{"compound": "Sr3Zn3BiAs2H3", "space_group": "R3, rhombohedral", "method": "DD-r²SCANH", "theoretical band gap [eV]": 1.92}
{"compound": "Cs4AuAgAs2", "space_group": "C2/m, monoclinic", "method": "AM05", "theoretical band gap [eV]": 0.94}
{"compound": "InGa2BP4", "space_group": "R3m, rhombohedral", "system": "-0.5% biaxial strain in the (0001) plane", "method": "r²SCAN", "theoretical band gap [eV]": 0.36}
{"compound": "KRbLaYTeS3", "space_group": "Pm", "method": "evGW@r²SCAN", "theoretical band gap [eV]": 3.62}
{"compound": "RbCrF6", "space_group": "R-3", "system": "-2.4% biaxial strain in the (0001) plane", "method": "r²SCAN", "theoretical band gap [eV]": 0.50}
{"compound": "InAl2NP2", "space_group": "Imm2, orthorhombic", "system": "at 2 GPa", "method": "r²SCAN+rVV10", "theoretical band gap [eV]": 1.38}
{"compound": "InSnF5", "space_group": "Immm, orthorhombic", "system": "-0.75% biaxial strain in the (001) plane", "method": "DD-RSH-CAM", "theoretical band gap [eV]": 4.78}
{"compound": "Au2HgGeTe4", "space_group": "I-42m", "system": "-1% uniaxial strain along [100]", "method": "r²SCAN+SOC", "theoretical band gap [eV]": 0.00}
{"compound": "In4Al3As2P5", "space_group": "R3m, rhombohedral", "method": "CAM-B3LYP", "theoretical band gap [eV]": 3.91}
{"compound": "VRh", "space_group": "P4/mmm", "method": "HISS+SOC", "theoretical band gap [eV]": 0.00}
{"compound": "KBaBO3", "space_group": "C2/m, monoclinic", "method": "evGW@r²SCAN", "theoretical band gap [eV]": 6.48}
{"compound": "TaMoPt4", "space_group": "Pmmm, orthorhombic", "method": "HISS", "theoretical band gap [eV]": 0.00}
{"compound": "Ag2GaAlO4", "space_group": "I-4, tetragonal", "method": "HSE", "theoretical band gap [eV]": 2.00}
{"compound": "K4AuHCl2", "space_group": "P2/m, monoclinic", "method": "r²SCAN0", "theoretical band gap [eV]": 4.42}
{"compound": "ZrRuIrSi2", "space_group": "I-4m2", "system": "on the lattice of ZrRuCoSi2", "method": "HISS", "theoretical band gap [eV]": 0.00}
{"compound": "TaWMoAs3", "space_group": "R3, rhombohedral", "system": "on the lattice of TaWMoP3", "method": "r²SCAN+D3(BJ)-ATM", "theoretical band gap [eV]": 0.00}
{"compound": "tetragonal barium peroxide", "space_group": "I4/mmm, tetragonal", "system": "-4.5% biaxial strain in the (110) plane, other dimensions held", "method": "evGW0@r²SCAN", "theoretical band gap [eV]": 4.06}
{"compound": "Ta", "space_group": "Im-3m", "system": "-0.5% biaxial strain in the (111) plane", "expt.": "unstrained Ta (Im-3m): band gap 0 eV (a metal, no gap)", "method": "optB86b-vdW", "theoretical band gap [eV]": 0.00}
{"compound": "RbAgI2O6", "space_group": "Pm, monoclinic", "system": "on the lattice of RbKI2O6", "method": "HSE", "theoretical band gap [eV]": 3.88}
{"compound": "double perovskite strontium aluminum tantalate", "space_group": "Fm-3m, cubic", "method": "DFT-LDA", "theoretical band gap [eV]": 3.70}
{"compound": "CaSnSeO6", "space_group": "P312, trigonal", "method": "AM05", "theoretical band gap [eV]": 2.46}
{"compound": "Sr3ZnO", "space_group": "Pm-3m, cubic", "system": "on the lattice of Ca3ZnO", "method": "r²SCAN", "theoretical band gap [eV]": 0.00}
{"compound": "MoGeO2", "space_group": "C2/m", "system": "on the lattice of MoSnO2", "method": "HSE", "theoretical band gap [eV]": 0.00}
{"compound": "Sn2C", "space_group": "I-4m2, tetragonal", "method": "HISS", "theoretical band gap [eV]": 0.00}
{"compound": "YGaAl2N4", "space_group": "Pmm2, orthorhombic", "system": "+2.4% uniaxial strain along [010]", "method": "r²SCAN", "theoretical band gap [eV]": 2.42}
{"compound": "NiAl2", "space_group": "P21/m", "method": "r²SCAN", "theoretical band gap [eV]": 0.00}
{"compound": "Ba3Cu2AgO6", "space_group": "C2/m, monoclinic", "method": "HSE", "theoretical band gap [eV]": 0.00}
{"compound": "In3AlPAs3", "space_group": "R3m", "method": "HISS", "theoretical band gap [eV]": 1.53}
{"compound": "Ta2Nb2VN5", "space_group": "P-6m2, hexagonal", "method": "SCAN", "theoretical band gap [eV]": 0.00}
{"compound": "RbAgTe", "space_group": "P-6m2, hexagonal", "system": "on the lattice of CsAgTe", "method": "HSE", "theoretical band gap [eV]": 1.05}
{"compound": "strontium thioaluminate", "space_group": "I422, tetragonal", "method": "QSGW", "theoretical band gap [eV]": 6.01}
{"compound": "CsYIn2Br6", "space_group": "R3, rhombohedral", "system": "on the lattice of CsLaIn2Br6", "method": "HISS", "theoretical band gap [eV]": 4.36}